AlPd6Ca (P4/mmm); r²SCAN; mean atomic volume: 16 Å^3/atom
WVNaO6 (P-1); HSE06; calculated Eg^dir: 4.47 eV
Re4GdSi2 (P42/mnm); r²SCAN; mean atomic volume: 16 Å^3/atom
CuPtPd2 (Cmmm); PBEsol; calculated E_gap: 0.0 eV
Ni3Sc3SiAs2 (P-62m); r²SCAN; mean atomic volume: 15 Å^3/atom
Hg7O6Cl2 (C2); r2SCAN+D4; calculated density: 9.35 g/cm³
BeCuN (I4/mmm); HSE06; calculated E_gap: 0.9 eV
IrAsTe (Pca21); r²SCAN; calculated density: 10.97 g/cm³; vs experimental value: IrAsTe (pyrite-type derivative): density = 11.19 g/cm³ (298 K, X-ray density)
LiAsO3 (C2/c); r²SCAN; mean atomic volume: 12 Å^3/atom; vs experimental value: volume = 11.80 Å³/atom (diffraction)
Cs2S (P63/mmc); r2SCAN+rVV10; magnetic moment per atom: 0.0 μ_B/atom
Sr2OI2 (Ibam); PBE; mean atomic volume: 33 Å^3/atom; vs experimental value: volume = 31.09 Å³/atom (173 K, diffraction)
Sr3BrClF4 (Cmmm); PBE; calculated density: 4.20 g/cm³; E_compound − E_competing phases: 7 meV atom⁻¹; cohesive energy (E_coh): 4.78 eV/atom